Simulation summary

Compound & Space group & System & Method & Remark & Result & experiment \\
\hline
Li$_2$FeO$_3$ & C2/m, #12 & (001)-plane biaxial strain: +2% & DFT-PBEsol & - & V/N 8 Å³ per atom & - \\
TiTa$_3$Co$_8$ & P$\bar{4}$m2, #115 & (001)-plane biaxial strain: -3% & DFT-PBEsol & - & cell parameter a 4.537 Å; c-axis length 6.809 Å; volumetric mass density 12.58 g/cc; mean nearest-neighbour distance 2.398 Å; smallest first-neighbour distance of titanium 2.671 Å; d$_{max}$ from Ti to its first coordination shell 2.813 Å & - \\
linzhiite (FeSi$_2$) & - & uniaxially strained by -1.5% along [100] & PET-OMat-S (machine-learned potential) & - & V/N 12 Å³ per atom & unstrained FeSi2 (P4/mmm): volume 12.88 Å³/atom (diffraction) \\
CsAuO & Cmcm, #63 & - & DFT-PBEsol & - & V/N 30 Å³ per atom & CsAuO (I4/mmm): volume 26.54 Å³/atom (diffraction) \\
SnS$_2$ & Fd$\bar{3}$m, #227 & - & DFT-PBEsol & - & conduction-band effective mass 0.40 m0 & - \\
Co$_4$GeSi$_3$ & Pmc2$_1$, #26 & - & GFN1-xTB (tight binding) & doubtful: it relaxed to a cell whose proportions differ from the given one's by over 8% & lowest ω$_{opt}$(Γ) (< 0 if imaginary) 70.79 cm⁻¹ & - \\
HgBiO$_2$ & P4mm, #99 & under an applied pressure of 2 GPa & DFT-PBE & - & cell parameter a 3.977 Å; c-axis length 4.607 Å; volumetric mass density 10.06 g/cc; mean nearest-neighbour distance 2.290 Å; smallest first-neighbour distance of mercury 2.421 Å; d$_{max}$ from Hg to its first coordination shell 2.421 Å & - \\
SnSi$_9$ & R3m, #160 & - & DFT-r2SCAN & doubtful: it includes the strain energy of another functional's geometry & formation energy 0.1 eV per atom & - \\
In$_2$SeS & P$\bar{6}$m2, #187 & P$\bar{6}$m2-ordered, unlike-pair fraction 0% & PBE+D3(BJ) & - & formation energy -0.5 eV per atom & - \\
Hf$_2$V & P$\bar{3}$m1, #164 & (0001)-plane biaxial strain: +2% & DFT-r2SCAN & - & D(E) averaged from about 0.2 eV below to about 0.2 eV above E$_F$ 0.912 states/eV per atom & - \\
LiOH & P4/nmm, #129 & (001)-plane biaxial strain: -1% & HSE06@PBE & - & theoretical bandgap energy 6.2 eV & - \\
Ga$_2$TeSe & P3m1, #156 & - & DFT (LDA) & doubtful: the gap is so narrow that the bands may be inverted & harmonic average of the effective mass of holes over crystal directions 0.136 m0 & - \\
austenite (Fe) & - & - & SevenNet-l3i5 (machine-learned potential) & not the ground state & V/N 11 Å³ per atom & volume 11.89 Å³/atom (diffraction) \\
In2GaAlO6 & R3 & - & DFT-PBE & - & harmonic average of the effective mass of holes over crystal directions 1.728 m0; modulus of rigidity (Hill average) 79.18 GPa; VRH Young's modulus 204.3 GPa; C$_{11}$ 320.2 GPa; C$_{12}$ 142.2 GPa & - \\
BaSrZr$_2$O$_6$ & P4/mmm, #123 & (001)-plane biaxial strain: +0.75% & PBE0@PBE & - & theoretical bandgap energy 5.7 eV & - \\
SnC & R3m, #160 & (0001)-plane biaxial strain: -0.75% & DFT-r2SCAN & - & harmonic average of the effective mass of holes over crystal directions 0.209 m0 & - \\